With GFN1-xTB (tight binding), we obtain for WMoS2Se2 (P3m1) (+4.5% biaxial strain in the (0001) plane, other dimensions held) a lowest zone-center optical phonon frequency (negative if imaginary) of 15.99 cm-1. Calculations on SrGeO$_{3}$ (R32) (at 10 GPa) with rigid-ion Morse (force field) yield a lowest zone-center optical phonon frequency (negative if imaginary) of 59.47 cm-1. With DFT-PBEsol, we obtain for MgAl3 (Cmmm) (+3% biaxial strain in the (001) plane) a lowest zone-center optical phonon frequency (negative if imaginary) of 84.59 cm-1. With MACE-MPA-0+D3(BJ) (machine-learned potential), we obtain for TaBaSbO$_{6}$ (F$\bar{4}$3m) a lowest zone-center optical phonon frequency (negative if imaginary) of 131.0 cm-1. With PBE+D3(BJ), we obtain for trigonal Se (P3221) (+1.6% biaxial strain in the (10-10) plane) a lowest zone-center optical phonon frequency (negative if imaginary) of 123.1 cm-1. With MACE-MPA-0 (machine-learned potential), we obtain for MgZnW2O8 (P2) a lowest zone-center optical phonon frequency (negative if imaginary) of 98.65 cm-1. With GFN1-xTB (tight binding), we obtain for ordered Sn$_{0.25}$Si$_{0.75}$ (R3m) (on the lattice of GeSi3) a lowest zone-center optical phonon frequency (negative if imaginary) of 25.83 cm-1. Calculations on SnZnO$_{3}$ (R3c) (+3% biaxial strain in the (0001) plane) with DFT-PBE yield a lowest zone-center optical phonon frequency (negative if imaginary) of 93.88 cm-1. With PET-OMat-S (machine-learned potential), we obtain for ZrHf7Si8 (Cmmm) a lowest zone-center optical phonon frequency (negative if imaginary) of -45.93 cm-1. Calculations on Pd$_{9}$Fe (P$\bar{6}$m2) with PET-OMat-S (machine-learned potential) yield a lowest zone-center optical phonon frequency (negative if imaginary) of 23.12 cm-1. Calculations on GaInBP$_{3}$ (P3m1) with PET-OMAD-S (machine-learned potential) yield a lowest zone-center optical phonon frequency (negative if imaginary) of 53.94 cm-1. With SevenNet-0 (machine-learned potential), we obtain for BiGaAg$_{6}$ (Pmm2) a lowest zone-center optical phonon frequency (negative if imaginary) of 19.33 cm-1. Calculations on Pd3Cd4 (C2/m) with PET-OMat-S (machine-learned potential) yield a lowest zone-center optical phonon frequency (negative if imaginary) of 36.77 cm-1. Calculations on a two-dimensional (2D) nanosheet of GaAs with PBE+D3 yield a lowest zone-center optical phonon frequency (negative if imaginary) of -140.8 cm-1. Calculations on PbMgO$_{2}$ (P4/nmm) with DFT-PBEsol yield a lowest zone-center optical phonon frequency (negative if imaginary) of -91.62 cm-1 and an average ε$_{∞}$ of 4.441. With DFT-PBEsol, we obtain for hexagonal CdTe a lowest zone-center optical phonon frequency (negative if imaginary) of 26.22 cm-1. Calculations on PbLa2ZrO6 (R32) with MACE-MPA-0 (machine-learned potential) yield a lowest zone-center optical phonon frequency (negative if imaginary) of -248.5 cm-1. With DFT-PBEsol, we obtain for a sheet of MoS2 (-0.8% uniaxial strain in its plane, at right angles to a shortest lattice vector) a lowest zone-center optical phonon frequency (negative if imaginary) of 285.8 cm-1. Calculations on SrAuSi3 (I4mm) with PBE+D3 yield a lowest zone-center optical phonon frequency (negative if imaginary) of 103.8 cm-1. With PET-OMat-S (machine-learned potential), we obtain for NiMgPd$_{2}$O$_{4}$ (C2/m) a lowest zone-center optical phonon frequency (negative if imaginary) of 102.7 cm-1. With DFT-PBEsol, we obtain for ordered Hf$_{0.5}$Zr$_{0.5}$O$_{2}$ (P$\bar{4}$m2) (+3% uniaxial strain along [110]) a lowest zone-center optical phonon frequency (negative if imaginary) of 50.60 cm-1 and an average ε$_{∞}$ of 5.386. With DFT-PBEsol, we obtain for LiI (P63mc) a lowest zone-center optical phonon frequency (negative if imaginary) of 27.87 cm-1. With DFT-PBE, we obtain for 2H-SiC (-1% uniaxial strain along [1-100]) a lowest zone-center optical phonon frequency (negative if imaginary) of 256.1 cm-1 and an average ε$_{∞}$ of 7.065. In the lab, unstrained SiC (P63mc) shows an electronic permittivity of 6.84 (along c, long-wavelength limit of Cauchy fit to measured indices). With SevenNet-l3i5 (machine-learned potential), we obtain for KHTa$_{2}$O$_{6}$ (R3) a lowest zone-center optical phonon frequency (negative if imaginary) of -1476 cm-1. With MACE-MPA-0+D3(BJ) (machine-learned potential), we obtain for BaSr2Hf3O9 (P-3m1) a lowest zone-center optical phonon frequency (negative if imaginary) of -122.2 cm-1. Calculations on ordered Cd$_{0.75}$Zn$_{0.25}$Se (Cm) with PET-MAD-S 1.6 (machine-learned potential) yield a lowest zone-center optical phonon frequency (negative if imaginary) of 34.06 cm-1. With MACE-MPA-0 (machine-learned potential), we obtain for ordered GeZr$_{0.5}$Hf$_{0.5}$O$_{3}$ (P4/mmm) a lowest zone-center optical phonon frequency (negative if imaginary) of -253.1 cm-1. Calculations on ordered Sc$_{0.5}$Ga$_{0.5}$N (P4/mmm) (on the lattice of ScInN2) with DFT (LDA) yield a lowest zone-center optical phonon frequency (negative if imaginary) of -173.6 cm-1. Calculations on ordered Sn$_{0.5}$Ge$_{0.5}$ (P6$_{3}$mc) (-2.4% uniaxial strain along [0001]) with DFT-PBEsol yield a lowest zone-center optical phonon frequency (negative if imaginary) of 30.55 cm-1. With MACE-MPA-0+D3(BJ) (machine-learned potential), we obtain for AuKO$_{5}$ (Ibam) (remark: doubtful: it relaxed to a cell whose proportions differ from the given one's by over 8%) a lowest zone-center optical phonon frequency (negative if imaginary) of -519.7 cm-1. Calculations on PdAg$_{2}$SiO$_{4}$ (I$\bar{4}$m2) with SevenNet-l3i5 (machine-learned potential) yield a lowest zone-center optical phonon frequency (negative if imaginary) of -531.8 cm-1. Calculations on ordered KI$_{0.5}$Br$_{0.5}$ (P4/mmm) with r2SCAN+D4 yield a lowest zone-center optical phonon frequency (negative if imaginary) of 46.14 cm-1.